Computed values

When MnBeGeSiAs₄ (space group I4̄) is calculated with SevenNet-0 (machine-learned potential), the cell volume per atom is 20.6 Å3/atom.
We ran r2SCAN meta-GGA on Rb₂TeBrCl₅ (space group Cm) and found that its cell volume per atom is 31.5 Å3/atom.
When ZrSiC₂ (space group R3m) is calculated with r2SCAN meta-GGA, the cell volume per atom is 13.4 Å3/atom.
When the Ni-Cr compound NiCr (space group Pmma) is calculated with BEEF-vdW, the cell volume per atom is 11.2 Å3/atom.
When GaAl₅N₅P (space group R3) is calculated with DFT (PBEsol), the cell volume per atom is 12.0 Å3/atom.
We ran r2SCAN meta-GGA on ordered Pt₅Sn₀.₅Ge₀.₅ (space group P1̄) and found that its cell volume per atom is 15.7 Å3/atom.
In the lab, unstrained Y2Si2O7 (C2/m) shows a volume of 12.92 Å³/atom (280 K, diffraction). When thortveitite-type yttrium pyrosilicate (+2% (001) biaxial strain) is calculated with DFT (PBEsol), the cell volume per atom is 13.2 Å3/atom.
We ran rVV10 on Hf₂PtSeS₃Te₂ (space group Cm) and found that its cell volume per atom is 24.8 Å3/atom.
When the titanium nitride Ti₄N₃ (space group Cmmm) is calculated with r2SCAN meta-GGA, the cell volume per atom is 10.7 Å3/atom.
Experimentally, unstrained MgV2O6 (C2/m) has a volume of 11.28 Å³/atom (diffraction). When magnesium metavanadate (space group C2/m) (+1.6% (001) biaxial strain) is calculated with PET-MAD-S 1.6+D3(BJ) (machine-learned potential), the cell volume per atom is 12.9 Å3/atom.
When AlB₅Sb₅As (space group Pm) is calculated with HISS, the cell volume per atom is 18.6 Å3/atom.
When ordered Ba₂Sb₀.₅As₀.₅ (space group Cmcm) is calculated with DFT (PBEsol), the cell volume per atom is 38.4 Å3/atom.